Formula  Space group  Case  Theory  Remark  Result  measured
MnFe3As8  P2/m  -  r2SCAN  -  E_f -0.17 eV atom⁻¹  -
PtGe4  Ccce  -  r2SCAN  -  magnetic moment 0.00 Bohr magnetons per atom  -
ordered Rb0.5Na1.5Lu2HfO6  C2/m  -  r2SCAN  -  calculated band gap 4.72 eV  -
ScPt3  P6_3/mmc  -  r2SCAN  -  density 16.55 g/cc; E_hull (compound itself excluded from the hull) 35 meV atom⁻¹; cohesive energy 6.35 eV atom⁻¹; total density of states (TDOS) at EF 0.73 per eV per atom  -
ZrCu4Al  F-43m  -  r2SCAN  -  E_f -0.20 eV atom⁻¹  -
ZrNi4In  F-43m  -  r2SCAN  the magnetic order is undecided  maximum local moment m_max 0.07 Bohr magnetons; magnetisation μ0M 0.03 T; Fermi-level spin polarization magnitude 19 %; energy of the lowest non-ferromagnetic order relative to the ferromagnetic state 0.0 meV per magnetic atom  -
Sr4AcAsSe4  I4/m  -  r²SCAN+rVV10  -  calculated band gap 1.14 eV  -
TiTa2Au2C2  R-3m  -  r2SCAN  -  density 14.02 g/cc; E_hull (compound itself excluded from the hull) 17 meV atom⁻¹; cohesive energy 6.67 eV atom⁻¹; total density of states (TDOS) at EF 0.34 per eV per atom  -
Ru2TaIn  Fm-3m  -  r²SCAN+rVV10  -  bulk modulus 249 GPa  -
PbGe24Si11O72  P1  -  r2SCAN  -  density 3.46 g/cc; E_hull (compound itself excluded from the hull) 88 meV atom⁻¹; cohesive energy 5.33 eV atom⁻¹  -
NaAcN2H2  C2/m  -  r2SCAN  -  density 5.73 g/cc; cohesive energy 3.89 eV atom⁻¹  -
FeSi15H14  P1  Mn_{Fe} defect  the study of a defect (r²SCAN, against HSE06's band edges)  -  ΔEf of the defect at midgap under optimal growth conditions for its formation 0.04 eV  -
BaGa2Te4  P422  -  r²SCAN+rVV10  -  bulk modulus 26 GPa  -
Ag2S  Pn-3m  (221) surface  r2SCAN  may be polar  surface energy γ 0.37 J m⁻²  -
Ni27Cu5Ge31B2  Pm  -  r2SCAN  -  mean atomic volume 13.4 Å3/atom  -
CaGe2O5 (201)  Pbam  -  HSE06, as a correction to r²SCAN  -  HSE06 electron affinity 3.42 eV; HSE06 ionization potential 8.31 eV  -
BaLaSbS2  P4/nmm  -  r²SCAN+rVV10  -  calculated band gap 0.00 eV  -
Bi16O7SF32 (110)  P1  -  r²SCAN+rVV10  -  surface energy γ 0.53 J m⁻²  -
RuAsP  Pmn2_1  -  HSE06  -  calculated minimum direct band gap 1.68 eV; calculated band gap with SOC 0.99 eV  RuAsP (phase not stated): optical gap = 0.8 eV (298 K, approximate, sintered powder, diffuse reflectance)
Rb6Pb6Ti4Si2O21  P-31m  -  r2SCAN  -  calculated band gap 3.67 eV  -
Li4Sc3Zr7Ir8Cu3Sn6Sb4  Cm  (100) surface  r2SCAN  may be polar  surface energy γ 1.53 J m⁻²  -
TiFe2Ni8Ga4Ge  P4/mmm  -  r2SCAN  -  mean atomic volume 11.9 Å3/atom  -
Cu2MgTiO4  Pmn2_1  -  r2SCAN  -  density 4.61 g/cc; E_hull (compound itself excluded from the hull) 193 meV atom⁻¹; cohesive energy 5.22 eV atom⁻¹  -
MnIn4ON4  Cmc2_1  -  r²SCAN+rVV10  -  mean atomic volume 15.0 Å3/atom  -
CsAcTa2O7  P4/mmm  -  r2SCAN  -  density 7.84 g/cc; E_hull (compound itself excluded from the hull) -6 meV atom⁻¹; cohesive energy 6.87 eV atom⁻¹  -
Zn3Te2Se  Cc  -  r²SCAN+rVV10  -  shear modulus μ 27 GPa; E 69 GPa  -
ordered Hg0.5Cd0.25Zn0.25Te  R3m  -  r²SCAN+rVV10  -  bulk modulus 45 GPa  -
Ti3Ga2N2  P6_3/mmc  -  r2SCAN  -  bulk modulus 163 GPa  -
Au2HfIn  Fm-3m  -  r²SCAN with the RPA's correction  -  mean formation energy of a set of vacancies (RPA-corrected) 0.66 eV  -
Ni3Ga2Sn  P-6m2  -  r2SCAN  -  density 8.03 g/cc; E_hull (compound itself excluded from the hull) 11 meV atom⁻¹; cohesive energy 4.14 eV atom⁻¹; total density of states (TDOS) at EF 0.48 per eV per atom  -
Ca3UO6  P21/c  -  r2SCAN  -  mean atomic volume 14.1 Å3/atom  Ca3UO6 (P21): volume = 14.16 Å³/atom (diffraction)
Ti2Ir2SnTe (100)  I-42d  -  r2SCAN  may be polar  surface energy γ 1.92 J m⁻²  -